[DFT (PBEsol)] NaTbS2 (space group R-3m): atomic volume = 22 Å3/atom
[GAM] MAX-phase V₂CGe(112̄0), slab thickness = 7.4 Å: work function Φ = 4.0 eV
[HSE03] SrCuZnGe2 (space group P4/nmm), (100) surface, 4.3 Å film (remark: doubtful): near-Fermi-level density of states (DOS, window half-width ≈ 0.2 eV) = 0.336 states/eV per atom
[HSE12s] Mg1 Te4 Zn3 (space group Amm2): calculated width of the largest electronic gap close to EF = 2.294 eV, calculated energy gap between occupied and unoccupied states = 2.294 eV; vs experiment: Mg1 Te4 Zn3 (alloy, F-43m): band gap = 2.4 eV (UV-vis-NIR transmittance)
[HSE06 hybrid DFT] Ni4Ag3In3 (space group P-3m1): near-Fermi-level density of states (DOS, window half-width ≈ 0.4 eV) = 0.390 states/eV per atom
[GFN1-xTB (tight binding)] lonsdaleite (C): electron band mass = 0.51 m0; vs experiment: C (diamond, Fd-3m): electron mass = 0.386 m_e (single crystal, conductivity, time-resolved cyclotron resonance)
[DFT (PBEsol)] Co1 Fe1 Rh2(100) (space group I4̄m2), slab thickness = 5.5 Å: γ_surf = 2.8 J m-2
[HSE06+D3(BJ)] In1 Si1 Te3 (space group P3̄1m), Tl dopant on a Si site (TlSi), 25% Tl doping (remark: doubtful: a missing or small moment may come from starting with too little spin, or none): net spin magnetic moment per cell = 0.000 μ_B, maximum local spin moment = 0.000 μ_B
[SevenNet-l3i5 (machine-learned potential)] Co5 Pd1 (space group P4/mmm): modulus of rigidity (Hill average) = 67.32 GPa, E_VRH = 176.9 GPa, elastic modulus C11 = 276.5 GPa, elastic modulus C12 = 33.28 GPa, elastic modulus C13 = 154.2 GPa, elastic modulus C33 = 223.8 GPa
[DFT (PBEsol)] Ag4 As3 Ba2 Bi1 (space group P4̄m2), neutral Ag on the As site (AgAs) (4-fold site), supercell of 30 atoms: near-Fermi-level density of states (DOS, window half-width ≈ 0.4 eV) = 0.278 states/eV per atom
[SG4] Ba1 In1 P1(100) (space group Pnma), slab thickness = 7.6 Å: work function Φ = 3.1 eV
[DFT (PBEsol)] Ca1 La2 Zn1(010) (space group Immm), slab thickness = 10.8 Å: calculated band gap = 0.0 eV